First-principles data

| Compound | Space group | Case | experiment | Functional | Remark | Result |
|---|---|---|---|---|---|---|
| Br6 Ca1 La1 Na1 | P3, no. 143 | - | - | PET-MAD-S 1.6 (machine-learned potential) | - | c44 22.30 GPa; νH 0.311; vL (polycrystal) 3.566 km s⁻¹; isotropic aggregate VS 1.866 km s⁻¹; Debye temperature from elastic wave velocities 204.2 K |
| FePd3Ni4 | I4/mmm | - | - | GGA-PBEsol | - | net spin moment 0.80 Bohr magnetons per atom |
| Cu1 Ni2 Pd1 Sn4 | P-3m1, no. 164 | - | - | r²SCAN | - | bulk modulus B 115 GPa |
| Ag1 In1 Se2 | P42/m, no. 84 | uniaxial strain ∥ [100]: +1%, transverse dimensions constant | - | GGA-PBEsol | - | conduction-band effective mass 0.41 m₀ |
| HfMnSe4 | C2/m | - | - | SevenNet-0 (machine-learned potential) | doubtful: it includes the strain energy of another functional's geometry | E_form -0.79 eV atom⁻¹ |
| Sb2 Se2 Te1 | C2/m, no. 12 | - | - | HSEsol | - | calculated band gap 0.26 eV |
| Cr1 Os1 Ru4 Ta6 | Immm, no. 71 | under 1.5 GPa pressure | - | r²SCAN | - | longest Ru–neighbour distance in the first coordination sphere 3.205 Å; relative volume change -0.539 % |
| Hf3 Se7 Sn1 Te1 | P3m1, no. 156 | under biaxial strain of +2.4% in the (0001) plane | - | rev-vdW-DF2 | - | cell volume per atom 26.9 Å3/atom |
| Ba2 Li1 Na1 Nb4 O12 | I4/mmm, no. 139 | - | - | GGA-PBEsol | - | density of states within about 0.4 eV of the Fermi energy 0.173 states/eV per atom |
| In4GaP4Bi | R3m | - | - | PET-MAD-S 1.6 (machine-learned potential) | - | c44 23.22 GPa; νH 0.311; vL (polycrystal) 4.162 km s⁻¹; isotropic aggregate VS 2.181 km s⁻¹; Debye temperature from elastic wave velocities 243.0 K |
| Sn2 Ta1 Ti3 | P-3m1, no. 164 | - | - | PET-OMAD-S (machine-learned potential) | - | lowest zone-centre optic mode frequency (negative when imaginary) 89.12 cm-1 |
| ordered Sn0.5625Si0.4375 | P3m1, no. 156 | - | - | TM | doubtful: the cell isn't fully relaxed | density of states within about 0.4 eV of the Fermi energy 0.180 states/eV per atom |
| Co3 Nb2 Pt1 | R-3m, no. 166 | - | - | RPA@r²SCAN | - | E_form -0.20 eV atom⁻¹ |
| Mo7 Ta1 | P4/mmm, no. 123 | - | - | r²SCAN | - | ρ_calc 11.09 g/cm3; average distance from each atom to its closest neighbor 2.741 Å; a 4.482 Å; lattice parameter c 6.355 Å; average of the 8 shortest interatomic distances from the Ta site 2.758 Å |
| O6 Pb2 Ti1 Zr1 | Pmm2, no. 25 | under biaxial strain of +1.5% in the (001) plane | - | GGA-PBEsol | doubtful | conduction-band effective mass 1.04 m₀ |
| Cu1 H4 N1 Te4 W1 | I-4, no. 82 | - | - | MACE-MPA-0+D3(BJ) (machine-learned potential) | - | cell volume per atom 19.1 Å3/atom |
| SnGe2SiO8 | Cmmm | +0.8% uniaxial strain along [010] | - | mBJ | - | conduction-band effective mass 0.32 m₀ |
| Sr2Au3ZnGa4 | P-4m2 | - | - | PET-OMat-S (machine-learned potential) | - | c44 4.46 GPa; νH 0.420; vL (polycrystal) 2.915 km s⁻¹; isotropic aggregate VS 1.081 km s⁻¹; Debye temperature from elastic wave velocities 130.6 K |
| O6 Se1 Y2 | I-42m, no. 121 | - | - | HSE | - | cell volume per atom 13.4 Å3/atom |
| Al1 As3 Ga5 Sb3 | P3m1, no. 156 | - | - | HSE | - | calculated smallest valence-to-conduction band gap at the same k-point 0.264 eV |
| zincblende MnTe | - | under biaxial strain of -0.75% in the (111) plane | unstrained MnTe (hexagonal, P63/mmc): density 6 g/cm³ (298 K); unstrained MnTe (α, zinc blende, F-43m): a = 6.338 Å (298 K) | GGA-PBEsol | - | a 6.227 Å; ρ_calc 5.023 g/cm3; average distance from each atom to its closest neighbor 2.696 Å; minimum first-shell distance around Te 2.696 Å; longest Te–neighbour distance in the first coordination sphere 2.699 Å; (111) out-of-plane strain 0.753 % |
| Cu1 Ni2 Sn1 | Pmmn, no. 59 | - | Cu1 Ni2 Sn1 (Fm-3m): volume 13.05 Å³/atom (diffraction) | DFT-LDA | - | cell volume per atom 12.3 Å3/atom |
| C1 Ge9 Si2 | P3m1, no. 156 | - | - | MACE-MPA-0 (machine-learned potential) | - | shear modulus (VRH average) 39.48 GPa; Young's modulus (Voigt–Reuss–Hill average) 99.87 GPa; c11 125.0 GPa; c12 47.92 GPa; c13 35.44 GPa; c33 149.8 GPa |
| Zn3InAlSe6 | R3 | +3% biaxial strain in the (0001) plane | - | GGA-PBEsol | - | hole conductivity effective mass (directional harmonic mean) 0.372 m₀; median optical transition energy E_med 4.834 eV; ΔE vs. the undeformed cell 11.04 meV atom⁻¹; ⟨σ∥⟩ (tension positive) 2.386 GPa |
| Ni1 Os2 Pd1 Sn4 Ta4 | I-4, no. 82 | - | - | GGA-PBEsol | - | E_form -0.21 eV atom⁻¹ |
| Al1 P1 Rb1 | C2/m, no. 12 | +1.6% axial strain in the [010] direction | - | HSE | - | conduction-band effective mass 0.45 m₀ |
| Co1 Pd1 | Pm-3m, no. 221 | - | Co1 Pd1 (Fm-3m): saturation moment per atom 1.16 μB (extrapolated to 0 K and infinite field, magnetic induction) | GGA-PBEsol | - | net spin moment 1.12 Bohr magnetons per atom |
| Ge1 Hf1 Mg2 O6 | R3, no. 146 | - | - | SCAN | doubtful | hole conductivity effective mass (directional harmonic mean) 1.653 m₀ |
| NaZn4As3 | R-3m | +1.6% uniaxial strain along [11-20] | - | r²SCAN | - | ΔE vs. the undeformed cell 1.636 meV atom⁻¹; uniaxial stress σ (positive in tension) 1.637 GPa |
| Co2 Nb1 Ni1 Si5 | P3m1, no. 156 | - | - | OFR2 | - | density of states within about 0.2 eV of the Fermi energy 0.233 states/eV per atom |
| Al3 Pt1 Ta2 | R-3m, no. 166 | - | - | r²SCAN | - | E_form -0.68 eV atom⁻¹ |
| A15 Mo3Pt | Pm-3n | - | - | HSE | doubtful | density of states within about 0.2 eV of the Fermi energy 0.684 states/eV per atom |